## BiSbSe4 (P-1)
r2SCAN+D3(BJ) results
V/N: 28.8 Å3/atom

## HfZr2CrC4 (C2/m)
r2SCAN results
V/N: 11.9 Å3/atom

## BaLuCuAlO5 (P4mm)
PBEsol results
V/N: 12.1 Å3/atom

## BaLi4Sb2 (R-3m)
MACE-MPA-0 (machine-learned potential) results
V/N: 24.5 Å3/atom

## Ir5Al (P4/mmm)
MS-B86bl results
V/N: 14.4 Å3/atom

## LaLu5Ru4Ni2 (I4/mmm)
PBEsol results
V/N: 18.1 Å3/atom

## Mo2CrRuN4 (P-3m1), P-3m1 order with 18% unlike pairs
PBEsol results
V/N: 9.3 Å3/atom

## ordered Mo1.5W1.5Sn (R-3)
HSE06 results
V/N: 16.4 Å3/atom

## ZrGa6 (Fm-3m)
OFR2 results
V/N: 18.2 Å3/atom

## YNiAl4Ga2 (R-3m)
r2SCAN+rVV10 results
V/N: 18.4 Å3/atom

## LaNiGa5 (P4/mmm)
SevenNet-0 (machine-learned potential) results
V/N: 19.0 Å3/atom

## KHfTe2 (R3m)
HSE06 results
V/N: 31.0 Å3/atom

## AuCu3-type LaPd3
rev-vdW-DF2 results
V/N: 18.9 Å3/atom
measured: volume 18.85 Å³/atom (diffraction)

## IrRu7 (Fm-3m)
GFN1-xTB (tight binding) results
V/N: 14.1 Å3/atom

## Mo2S3 (P21/m), +1% uniaxial strain along [010]
GFN1-xTB (tight binding) results
remark: doubtful: it relaxed to a cell whose proportions differ from the given one's by over 8%
V/N: 18.8 Å3/atom
measured: unstrained Mo2S3 (P21/m): volume 16.48 Å³/atom (diffraction)

## C4H8N2O4 (C2/m), at 4 GPa
rVV10 results
V/N: 8.2 Å3/atom
measured: C4H8N2O4 (C2/m) at ambient pressure: volume 9.35 Å³/atom (diffraction)

## La2Ni4ZnTl3 (P-4m2)
MACE-MPA-0 (machine-learned potential) results
V/N: 21.1 Å3/atom

## Bi2O5 (C2/c)
MACE-MPA-0 (machine-learned potential) results
V/N: 14.4 Å3/atom

## Ni (R-3m)
PBEsol results
V/N: 10.4 Å3/atom
measured: Ni (Fm-3m): volume 10.94 Å³/atom (293 K, diffraction)

## MoIrAu (P21/m)
r2SCAN results
V/N: 15.5 Å3/atom

## NiAgCuAl (Pmmm), +3% biaxial strain in the (001) plane
PBEsol results
V/N: 13.3 Å3/atom

## chalcopyrite CuGaS2, +1.5% uniaxial strain along [100]
PET-OMat-S (machine-learned potential) results
V/N: 19.2 Å3/atom
measured: unstrained CuGaS2 (I-42d): volume 18.75 Å³/atom (diffraction)

## Rb2MgIBr3 (Immm)
PBEsol results
V/N: 36.7 Å3/atom

## YSc2Pd3 (P4/mmm), -0.8% biaxial strain in the (001) plane
r2SCAN results
V/N: 18.9 Å3/atom